* tetragonal FeTe (space group P4/nmm): PBE volume per atom 24.2 A^3/atom [experiment: FeTe (P63/mmc): volume 17.67 Å³/atom (diffraction)]
* Mn3Al2Si3O12 (space group Ia-3d): optB86b-vdW bulk modulus B 167 GPa [experiment: bulk modulus 177.6 GPa (isothermal)]